Crystal & Space group & Case & Functional & Calculated band gap [eV] & lab value \\
\hline
hexagonal Pd$_2$As(10$\bar{1}$0) & - & 11.6-Å-thick slab & PBEsol & 0.00 & bulk Pd2As (Fe2P type (C22), P-62m): band gap 0 eV (a metal, no gap) \\
PbTi3 & P63/mmc & (0001) surface, 4.7 Å film & rSCAN & 0.00 & - \\
zinc-blende GaSb & F-43m & - & PBE0 & 1.50 & band gap 0.72 eV (cubic, 300 K) \\
ZrSiO4 & - & (001) film, about 8 Å thick & PBE & 4.17 & - \\
tetragonal Al$_2$CoIr & #123 & - & PBEsol & 0.00 & - \\
orthorhombic ordered Ge$_{0.5}$Si$_{0.5}$O$_2$(010) & #65 & 6.1-Å-thick slab & HSE06@PBE & 4.37 & - \\
tetragonal SnCuAgNi$_4$Sb & #119 & - & PBEsol & 0.00 & - \\
trigonal FeMnTe$_2$(10$\bar{1}$0) & #164 & 10.6-Å-thick slab & LDA & 0.00 & - \\
marcasite-type FeSe2 & Pnnm & (100) surface, 11.8 Å film & SCAN & 0.00 & bulk FeSe2 (Pnnm): band gap 0.9 eV \\
stishovite (SiO$_2$) & #136 & (100) slab, 10.5-Å-thick slab & HSEsol & 6.48 & bulk SiO2 (P42/mnm): optical gap 8.75 eV (single crystal, 290 K, optical absorption threshold) \\
hexagonal Mo$_3$RbTe$_3$(0001) & #176 & 4.6-Å-thick slab & PBEsol & 0.16 & - \\
tetragonal InCuTe$_2$ & #115 & - & PBEsol+D3(BJ) & 0.00 & InCuTe2 (I-42d): band gap 0.96 eV (approximate) \\
tetragonal Ta$_2$Si & #140 & - & LDA & 0.00 & band gap 0 eV (metallic, no gap) \\
orthorhombic PdSr$_2$O$_3$(010) & #71 & 4.0-Å-thick slab & PBEsol & 0.63 & - \\
monoclinic V$_2$CdO$_6$(010) & #12 & 5.4-Å-thick slab & PBEsol & 2.66 & - \\
orthorhombic Au$_2$O$_3$(010) & #43 & 12.8-Å-thick slab & PBEsol & 0.24 & - \\
HfO2 & P42/nmc & (100) surface, 10.7 Å film & PBE & 3.77 & bulk HfO2 (phase not stated): band gap 5.6 eV \\
tetragonal ordered In$_{0.8}$Al$_{0.2}$Sb & #82 & - & LDA & 0.00 & - \\
trigonal HfSSe & #156 & - & HSE06 & 1.25 & - \\
monoclinic ordered Ga$_{0.5}$Al$_{0.5}$N & #8 & - & r2SCANh & 4.00 & - \\
InGaNAs & P3m1 & (11-20) surface, 5.6 Å film & PBE & 0.51 & - \\
rhombohedral ordered Ga$_{0.2}$Al$_{0.8}$P(11$\bar{2}$0) & #160 & 5.8-Å-thick slab & PBE & 0.49 & - \\
monoclinic AlInSc$_2$N$_4$(010) & #12 & 6.4-Å-thick slab & LDA & 0.47 & - \\
alpha-SnO & P4/nmm & sheet, 3 layers & LDA & 0.30 & SnO (P4/nmm): optical gap 4.2 eV (nanostructure, 1 layer, electron energy-loss onset) \\